compound; space group; case; functional; result; experiment
orthorhombic CaAlO(BO₃); Ccc2, No. 37; -; r²SCAN; cell volume per atom 13 Å³ per atom; volume = 12.89 Å³/atom (diffraction)
AcOF; R-3m; (0001) surface; r²SCAN; surface energy γ 0.4 J/m²; -
Y5Rh2Bi; I4/mcm; -; r²SCAN; bulk modulus B 61 GPa; -
hexagonal intermetallic CaPd₃; P6₃/mmc, No. 194; interstitial carbon (Cᵢ); r²SCAN; "C–host binding energy for a single guest atom -0.02 eV; change in cell volume induced by one extra carbon atom 6.7 Å³; change in total magnetic moment of the cell on adding one C atom 0.00 Bohr magnetons"; -